We ran HISS on the Se_O defect (site 3 of 5) in triclinic CaGe₂O₅ (5% Se doping) and found that its calculated widest DOS gap near the Fermi level EF is 4.682 eV and its calculated highest occupied to lowest unoccupied eigenvalue gap is 4.682 eV.
We ran HISS on BaBr₂H₂O₇ (C2/c) and found that its calculated widest DOS gap near the Fermi level EF is 7.204 eV and its calculated highest occupied to lowest unoccupied eigenvalue gap is 7.204 eV.
When MgCd2Hg2Te5 (F222) is calculated with r2SCAN meta-GGA, the calculated widest DOS gap near the Fermi level EF is 0.636 eV and the calculated highest occupied to lowest unoccupied eigenvalue gap is 0.636 eV.
We ran r2SCAN meta-GGA on wolframite-type NiMoO4 (P2/c) and found that its calculated widest DOS gap near the Fermi level EF is 1.296 eV and its calculated highest occupied to lowest unoccupied eigenvalue gap is 1.296 eV. When it is measured, the band gap is 1.7 eV (polycrystal, 295 K, optical reflectance edge).
We ran r2SCAN meta-GGA on the Sb_Te defect (site 4 of 5) in Cd₂Pb₅Se₂Te₅ (Cm) (1-in-15 replacement) (remark: doubtful: the moment doesn't fit the electron count, so bands are partly filled on this k-mesh) and found that its calculated widest DOS gap near the Fermi level EF is 0.457 eV and its calculated highest occupied to lowest unoccupied eigenvalue gap is 0.000 eV.
We ran r²SCAN+rVV10 on Mg7AuC12 (Cm) (far pair) and found that its calculated widest DOS gap near the Fermi level EF is 0.882 eV and its calculated highest occupied to lowest unoccupied eigenvalue gap is 0.882 eV.
We ran HISS on a neutral O interstitial in Ti3GeO8 (P2) (24-atom cell) and found that its calculated widest DOS gap near the Fermi level EF is 4.634 eV and its calculated highest occupied to lowest unoccupied eigenvalue gap is 4.634 eV.
When the Sb_As defect in AsMgPSi (I2₁2₁2₁) (1-in-10 replacement) is calculated with r2SCAN meta-GGA, the calculated widest DOS gap near the Fermi level EF is 1.496 eV and the calculated highest occupied to lowest unoccupied eigenvalue gap is 1.496 eV.
When the V_Se⁰ defect in S₃SeSnZr (Imm2) (24-atom supercell) is calculated with HSE06 hybrid DFT, the calculated widest DOS gap near the Fermi level EF is 0.615 eV and the calculated highest occupied to lowest unoccupied eigenvalue gap is 0.000 eV.
We ran HSE06 hybrid DFT on Pb₅S₄Se₄Sn₂Tl (P1) (pair in the close arrangement) and found that its calculated widest DOS gap near the Fermi level EF is 0.492 eV and its calculated highest occupied to lowest unoccupied eigenvalue gap is 0.492 eV.
When Cs2UO2Cl4 (C2/m) is calculated with r2SCAN meta-GGA, the calculated widest DOS gap near the Fermi level EF is 2.579 eV and the calculated highest occupied to lowest unoccupied eigenvalue gap is 2.579 eV.
We ran HSE06 hybrid DFT on the cadmium vanadium oxide CdVO₃ (Pnma) and found that its calculated widest DOS gap near the Fermi level EF is 2.878 eV, its calculated highest occupied to lowest unoccupied eigenvalue gap is 2.878 eV and its largest atomic spin magnetic moment is 0.783 μB.
When In substituting for Mo in wolframite-type MgMoO4 (P2/c) (1 in 4) is calculated with MN15, the calculated widest DOS gap near the Fermi level EF is 4.269 eV, the calculated highest occupied to lowest unoccupied eigenvalue gap is 4.269 eV, the net spin magnetization integrated over the cell is 3 μB and the largest atomic spin magnetic moment is 0.728 μB. Experiment gives MgMoO4 (C2/m) an optical gap of 4.97 eV (the energy at which the edge's Urbach tails converge, from 100 to 500 K, by optical absorption, on a single crystal).
When a neutral N-on-Br antisite in Li5NBr2 (Immm) (40-atom cell) is calculated with r²SCAN+D3(BJ)-ATM, the calculated widest DOS gap near the Fermi level EF is 1.654 eV and the calculated highest occupied to lowest unoccupied eigenvalue gap is 0.489 eV.
When the S_Se defect (site 2 of 4) in SbSe₂Tl (P1) (1-in-24 replacement) is calculated with HSE06 hybrid DFT, the calculated widest DOS gap near the Fermi level EF is 1.170 eV and the calculated highest occupied to lowest unoccupied eigenvalue gap is 1.170 eV. Experimentally, undoped SbSe2Tl (monoclinic, P21) has a band gap of 0.82 eV (single crystal).
We ran GGA-PBEsol on the Heᵢ⁰ defect in Mg₂N₄SiTi (Pmn2₁) (32-atom supercell) and found that its calculated widest DOS gap near the Fermi level EF is 2.668 eV and its calculated highest occupied to lowest unoccupied eigenvalue gap is 2.668 eV.
When a neutral Zn vacancy (next to 4 Se) in BeZn2Se2Te (P3m1) (24-atom cell) is calculated with HSE06 hybrid DFT, the calculated widest DOS gap near the Fermi level EF is 2.492 eV and the calculated highest occupied to lowest unoccupied eigenvalue gap is 0.000 eV.
When the V_O⁰ defect in copper chromium oxide CuCrO₂ (Cmcm) (32-atom supercell) is calculated with HSE06 hybrid DFT, the calculated widest DOS gap near the Fermi level EF is 2.475 eV, the calculated highest occupied to lowest unoccupied eigenvalue gap is 2.475 eV, the net spin magnetization integrated over the cell is 0.000 μB and the largest atomic spin magnetic moment is 2.646 μB. Experimentally, undoped CuCrO2 (R-3m) has a band gap of 3.2 eV.
When CdCu₂GeTe₄ (I4̄2m) is calculated with evGW0@r²SCAN (remark: doubtful), the calculated widest DOS gap near the Fermi level EF is 0.286 eV.
When the Al_Ge defect (site 1 of 3) in CaGe₃S₄ (Pm) (8.33% Al doping) is calculated with RS-DDH, the calculated widest DOS gap near the Fermi level EF is 0.545 eV and the calculated highest occupied to lowest unoccupied eigenvalue gap is 0.000 eV.
We ran GW (G₀W₀@r²SCAN) on Se substituting for Te (8-fold site) in SrTe2 (Pnma) (12.5% Se) and found that its calculated widest DOS gap near the Fermi level EF is 0.867 eV and its calculated highest occupied to lowest unoccupied eigenvalue gap is 0.867 eV.
When Hf substituting for Ti (site 1 of 2) in Ba4Ti3O10 (Fmm2) (1 in 6) is calculated with HSE06 hybrid DFT, the calculated widest DOS gap near the Fermi level EF is 4.037 eV and the calculated highest occupied to lowest unoccupied eigenvalue gap is 4.037 eV.
When the In_Tl defect in S₃SeTaTl₃ (R3m) (1-in-12 replacement) is calculated with DD-r²SCANH, the calculated widest DOS gap near the Fermi level EF is 3.252 eV and the calculated highest occupied to lowest unoccupied eigenvalue gap is 3.252 eV.
When ringwoodite (Mg₂O₄Si) is calculated with HSE06 hybrid DFT, the calculated widest DOS gap near the Fermi level EF is 6.988 eV and the calculated highest occupied to lowest unoccupied eigenvalue gap is 6.988 eV. In the lab, Mg2O4Si (forsterite, Pnma) shows a band gap of 8.4 eV (single crystal).
When the zirconium tin selenide ZrSn₂Se₆ (P3̄m1) is calculated with r²SCAN+D3(BJ), the calculated widest DOS gap near the Fermi level EF is 0.716 eV and the calculated highest occupied to lowest unoccupied eigenvalue gap is 0.716 eV.
We ran HSE06 hybrid DFT on the Cd_Hf defect in monoclinic HfO₂ (12.5% Cd doping) and found that its calculated widest DOS gap near the Fermi level EF is 4.428 eV, its net spin magnetization integrated over the cell is 2 μB and its largest atomic spin magnetic moment is 0.591 μB. In the lab, undoped HfO2 (monoclinic, P21/c) shows a band gap of 5.8 eV.
We ran optPBE-vdW on Cs6Na3Ir3O2Cl16 (P-1) (far pair) (remark: doubtful) and found that its calculated widest DOS gap near the Fermi level EF is 0.859 eV.
When the Sb_Zn defect in Cu₂S₄SiZn (Pmn2₁) (1-in-4 replacement) is calculated with HSE06 hybrid DFT, the calculated widest DOS gap near the Fermi level EF is 1.085 eV, the calculated highest occupied to lowest unoccupied eigenvalue gap is 1.085 eV, the net spin magnetization integrated over the cell is 1 μB and the largest atomic spin magnetic moment is 0.324 μB. Measurements on undoped Cu2S4SiZn (orthorhombic, wurtzite-derived, Pmn21) find a band gap of 3.04 eV.
When a neutral Te vacancy (site 2 of 2) in LaCu2BiO2Te2 (P4mm) (32-atom cell) is calculated with HISS, the calculated widest DOS gap near the Fermi level EF is 0.711 eV and the calculated highest occupied to lowest unoccupied eigenvalue gap is 0.711 eV.
When the Sb_Sn defect in silver manganese tin sulfide Ag₂MnSnS₄ (I4̄) (1-in-4 replacement) is calculated with GGA-PBEsol (remark: doubtful), the calculated widest DOS gap near the Fermi level EF is 0.250 eV. As measured, undoped Ag2MnSnS4 (monoclinic) has a band gap of 2.0 eV.
When the Bᵢ⁰ defect in Al₂AsB₄N₅ (R3) (48-atom supercell) is calculated with HSE03, the calculated widest DOS gap near the Fermi level EF is 1.252 eV, the calculated highest occupied to lowest unoccupied eigenvalue gap is 0.931 eV, the net spin magnetization integrated over the cell is 1 μB and the largest atomic spin magnetic moment is 0.135 μB.
We ran DD-RSH-CAM on the Te_I defect in AlCl₆I (P2₁) (1-in-6 replacement) and found that its calculated widest DOS gap near the Fermi level EF is 3.616 eV, its calculated highest occupied to lowest unoccupied eigenvalue gap is 3.616 eV, its net spin magnetization integrated over the cell is 1 μB and its largest atomic spin magnetic moment is 0.649 μB.